KAsF6 [R-3] was studied in r²SCAN+rVV10 (remark: without LO-TO splitting), where its ω_max(Γ) equals 681 cm⁻¹. Measurements on it find a highest zone-centre phonon of 703 cm⁻¹ (powder, infrared absorption).